The (11-20) surface of CdAlAsS (R3m) was studied in r²SCAN+rVV10, where its surface energy equals 0.74 J/m2. Within r²SCAN+U, Ba7Fe7F34 (No. 12) (remark: the magnetic order is undecided) is found to have a largest atomic moment of 4.06 μB, a magnetisation of 0.10 T and a lead of parallel spins over the best other order of -28 meV per magnetic atom. Within r2SCAN, the (001) face of ZrCuSn2 (No. 129) is found to have a surface energy of 1.13 J/m2. Within HSE06, ordered Cd0.75Zn0.25Te (No. 121) is found to have a theoretical least direct gap of 1.71 eV and a theoretical band gap with spin-orbit coupling of 1.41 eV. The (100) surface of DySe (Fm-3m) was studied in r2SCAN, where its work function equals 2.72 eV. Nb3C (No. 59) was studied in r2SCAN, where its shear modulus equals 91 GPa and its Young's modulus equals 238 GPa. Within r2SCAN, AuCu3-type LaSn3 is found to have a density of 7.43 g/cm³, an energy above competing phases of 3 meV/atom, a cohesive energy of 3.99 eV/atom and a states at Fermi level of 0.71 per eV per atom. Sc3Ni7Si4 (No. 12) was studied in r2SCAN, where its bulk modulus equals 161 GPa. Within r2SCAN, MgSc10Hf4O24 (No. 2) (spin polarization neglected) is found to have an energy of formation of -3.75 eV/atom. Within HSE06, as a correction to r²SCAN+rVV10, the (001) face of Zn2GeSiN4 (No. 4) is found to have an ionisation energy by HSE06 of 7.00 eV and an electron affinity by HSE06 of 2.80 eV. Within r2SCAN, raspite (PbWO4) is found to have a volume of 15.2 Å³/atom. Experiment gives it a volume of 14.89 Å³/atom (diffraction). Within r2SCAN, YAlSe3 (No. 14) is found to have an energy of formation of -1.55 eV/atom.